With M06-SX, we obtain for a neutral Te-on-Se antisite defect (Te_Se) (site 2 of 3) in triclinic ordered Pb2SnSe1.5Te1.5 (space group P1) (24-atom host supercell) a theoretical widest gap near the Fermi level of 0.473 eV and a theoretical gap between filled and empty levels of 0.473 eV.
With DFT (PBEsol), we obtain for a Ga-on-Co substitution (Ga_Co) (site 1 of 2) in monoclinic Co3Se4O10Cl2 (space group C2/m) (1 in every 6 substituted) (remark: doubtful) a theoretical widest gap near the Fermi level of 0.788 eV.
Calculations on a neutral native Mg interstitial (Mg_i) in hexagonal MgZn2S3 (magnesium zinc sulfide) (space group P63mc) (36-atom host supercell) with hybrid DFT (HSE06) (remark: doubtful) yield a theoretical widest gap near the Fermi level of 1.537 eV.
Calculations on Bi3InSe6 (space group Cmc21) with DFT (PBEsol) yield a theoretical widest gap near the Fermi level of 0.857 eV and a theoretical gap between filled and empty levels of 0.857 eV. Measurements on Bi1.5In0.5Se3 (alloy, R-3m) find a band gap of 0.6 eV (film, optical).
With hybrid DFT (HSE06), we obtain for rhombohedral antimony tritelluride a theoretical widest gap near the Fermi level of 0.524 eV and a theoretical gap between filled and empty levels of 0.524 eV. Measurements on Sb2Te3 (R-3m) find a band gap of 0.3 eV (rhombohedral).
With HISS, we obtain for a Sn-on-Si substitution (Sn_Si) in sinoite (disilicon dinitride oxide) (1 in every 16 substituted) a theoretical widest gap near the Fermi level of 6.496 eV and a theoretical gap between filled and empty levels of 6.496 eV.
Calculations on beta-nickelous oxalate with hybrid DFT (HSE06) (remark: not the ground state) yield a theoretical widest gap near the Fermi level of 4.539 eV, a theoretical gap between filled and empty levels of 4.539 eV and a largest spin moment on one atom of 1.764 μB.
With hybrid DFT (HSE06), we obtain for scrutinyite (plumbic oxide) a theoretical widest gap near the Fermi level of 0.392 eV and a theoretical gap between filled and empty levels of 0.392 eV. Experimentally, PbO2 (β, P42/mnm) has an optical gap of 1.7 eV.
With HSE03, we obtain for an Y-on-La substitution (Y_La) in tetragonal lanthanum orthovanadate (1 in every 8 substituted) a theoretical widest gap near the Fermi level of 4.304 eV and a theoretical gap between filled and empty levels of 4.304 eV. In the lab, undoped LaVO4 (monoclinic monazite, P21/c) shows a band gap of 3.5 eV (powder).
Calculations on cubic CuInAl4O8 (copper indium aluminum oxide) (space group F-43m) with r²SCAN+D4 yield a theoretical widest gap near the Fermi level of 1.245 eV and a theoretical gap between filled and empty levels of 0.277 eV.
Calculations on a Sc-on-vanadium substitution (Sc_V) in monoclinic HfVO4 (hafnium vanadium oxide) (space group C2/m) (1 in every 6 substituted) with DFT (PBEsol) (remark: doubtful) yield a theoretical widest gap near the Fermi level of 1.918 eV.
Calculations on 2H-carborundum with DFT (PBEsol) yield a theoretical widest gap near the Fermi level of 2.126 eV and a theoretical gap between filled and empty levels of 2.126 eV. As measured, SiC (P63mc) has a band gap of 3.3 eV (2H).
Calculations on BaTa2O6 (space group P4/mmm) with B3PW91 yield a theoretical widest gap near the Fermi level of 3.897 eV and a theoretical gap between filled and empty levels of 3.897 eV. Experimentally, BaTa2O6 (orthorhombic) has a band gap of 4.1 eV.
With HISS, we obtain for a N-on-S substitution (N_S) (site 4 of 4) in orthorhombic Y2MnS4 (yttrium manganese sulfide) (space group Cmc21) (1 in every 16 substituted) (remark: not the ground state) a theoretical widest gap near the Fermi level of 1.398 eV, a theoretical gap between filled and empty levels of 0.428 eV, a net spin moment of the cell of 19 μB and a largest spin moment on one atom of 4.549 μB.
Calculations on KLuW2O8 (space group C2/c) with hybrid DFT (HSE06) yield a theoretical widest gap near the Fermi level of 5.057 eV and a theoretical gap between filled and empty levels of 5.057 eV.
With GW (G0W0 from r²SCAN), we obtain for Se substituting for O in Ba2ZrSnO6 (space group Fm-3m) (1 in 24) a theoretical widest gap near the Fermi level of 5.239 eV and a theoretical gap between filled and empty levels of 5.239 eV. In experiments on undoped BaZr0.5Sn0.5O3 (alloy, Pm-3m), the band gap is 4.2 eV (UV-vis diffuse reflectance at room temperature).
With DFT (r2SCAN), we obtain for a neutral Ge-on-S antisite (site 3 of 3) in a sheet of InGeS3 (30-atom cell) a theoretical widest gap near the Fermi level of 0.823 eV and a theoretical gap between filled and empty levels of 0.823 eV.
Calculations on Se substituting for Cl (site 2 of 2) in RbCl (space group R3m) (1 in 14) with ωB97X (remark: doubtful) yield a theoretical widest gap near the Fermi level of 6.623 eV. In the lab, undoped RbCl (Fm-3m) shows a band gap of 8.3 eV.
Calculations on orthorhombic ordered Sn0.25Ge0.75O2 (space group Pmmm) with r²SCAN+rVV10 yield a theoretical widest gap near the Fermi level of 2.013 eV and a theoretical gap between filled and empty levels of 2.013 eV.
Calculations on monoclinic Ba4GeBr4 (space group C2/m) with hybrid DFT (HSE06) yield a theoretical widest gap near the Fermi level of 0.852 eV and a theoretical gap between filled and empty levels of 0.852 eV.
With hybrid DFT (HSE06), we obtain for NaCl-type magnesium selenide a theoretical widest gap near the Fermi level of 2.654 eV and a theoretical gap between filled and empty levels of 2.654 eV. In the lab, MgSe (zinc blende, F-43m) shows a band gap of 4.05 eV (300 K).
Calculations on a W-on-Ta substitution (W_Ta) in cubic Mg4AlTaO8 (magnesium aluminum tantalum oxide) (space group F-43m) (1 in every 4 substituted) with r²SCANh (remark: doubtful: the run may have ended in a false, metastable or unconverged electronic or spin state) yield a theoretical widest gap near the Fermi level of 3.654 eV and a theoretical gap between filled and empty levels of 0.000 eV.
Calculations on a Zn-on-Ni substitution (Zn_Ni) in O1-nickel(IV) oxide (11.1% Zn substitution) with RS-DDH (remark: doubtful) yield a theoretical widest gap near the Fermi level of 0.868 eV.
Calculations on LiNbO3-type zinc metatitanate (space group R3c) with hybrid DFT (HSE06) yield a theoretical widest gap near the Fermi level of 4.571 eV and a theoretical gap between filled and empty levels of 4.571 eV. Measurements on ZnTiO3 (R-3) find a band gap of 3.1 eV.